DFT results

Al1 Ge1 Pt5 [P4/mmm]
functional: r2SCAN
density: 16.41 g/cc
nearest-neighbor distance averaged over all atoms: 2.593 Å
length of lattice vector a: 3.929 Å
unit-cell edge length c: 7.049 Å
average of the 8 shortest interatomic distances from the Ge site: 2.528 Å

Hf1 S2 Se2 V1 [C2/m]
functional: PBEsol+SOC
calculated E_gap: 0.00 eV

Cu1 Mg2 [P6_3/mmc]
functional: AM05
V/N: 17.4 A^3/atom
measured: Cu1 Mg2 (Fddd): volume = 18.22 Å³/atom (diffraction)

Hg1 Se2 Te3 Zn4 [R3m], +2.4% uniaxial strain parallel to [11-20]
functional: r2SCAN
remark: without LO-TO splitting
highest Γ-point phonon frequency: 218 cm-1